DFT results

Formula	Symmetry	System	Functional	Remark	Result	measured
MgSn$_{2}$Ge$_{3}$O$_{6}$	-	sheet	DFT-r2SCAN	doubtful	electron affinity χ 2.63 eV	-
LiAgCl$_{2}$	Pmmn, orthorhombic	-	DFT-PBEsol	-	incompressibility 43 GPa	-
GaAlNP	Pmm2	-	DFT-PBEsol	doubtful	density of states N(E) averaged over approximately E$_{F}$ ± 0.4 eV 0.059 states/eV per atom	-
ordered Sc$_{0.5}$Al$_{0.5}$N	Pmmm, orthorhombic	under +1.6% of biaxial strain in the (100) plane ({110} on the underlying cubic axes)	DFT-PBEsol	-	cell length a 3.015 angstrom; b-axis length 3.082 angstrom; c-axis length 4.379 angstrom	-
MgZnSe2	P3m1	(11-20) surface, 8.2 Å film	r2SCAN+rVV10	-	electron affinity χ 3.39 eV	-
(1 0 0) MnP-type iridium monosilicide surface	Pnma, orthorhombic	5.6 Å film	PET-MAD-S 1.6 (machine-learned potential)	-	surface energy γ 2.68 J/m^2	-
(1 1 0) β-gallium oxide surface	C2/m, monoclinic	9.0 Å film	DFT-PBE	doubtful: the cells may differ in a second way, such as a distortion that only some of them made, so their differences needn't come from the stated change	average distance from each atom to its closest neighbor 1.858 angstrom; minimum interatomic distance 1.814 angstrom	-
Ni	Fm-3m	-	LDA (VWN)	-	magnetic moment per atom 0.61 μB/atom	saturation moment per atom = 0.616 μB (fcc, ground state, T = 0)
Ag4BrClI2	I4mm	-	vdW-DF-C09	-	average volume per atom 26.7 Å³/atom	-
CaPbB₄C₄(100) slab	I422, no. 97	8.1 Å thick	DFT-PBE	-	ionization energy 4.51 eV	-
Na$_{2}$AgSb	Cmcm, orthorhombic	-	DFT (LDA)	-	average volume per atom 24.0 Å³/atom	volume = 26.50 Å³/atom (diffraction)
(1 1 1) NaTl-type LiZn surface	-	10.7 Å film	DFT-PBE	-	surface energy γ 0.68 J/m^2	-
TaMoS$_{2}$Te$_{2}$	P$\bar{6}$m2, hexagonal	tantalum-site antimony, 1 in 4	PBE+D3(BJ)	-	density of states N(E) averaged over approximately E$_{F}$ ± 0.4 eV 0.340 states/eV per atom	-
Ge3N4	I-43d	neutral Ge vacancy, 28-atom cell	PBE+D3(BJ)	-	total spin moment per cell 4.001 Bohr magnetons; largest single-site spin moment (m$_{max}$) 0.483 Bohr magnetons	-
MoReS4	Pm	sheet, 1 layer	rev-vdW-DF2	-	ΔE$_{f}$ -0.65 eV/atom	-
argutite (germanium dioxide)	-	(1 0 0) facet, 11.1 Å film	PBE+D3(BJ)	-	computed band-gap energy 2.06 eV	bulk GeO2 (rutile, P42/mnm): band gap = 4.68 eV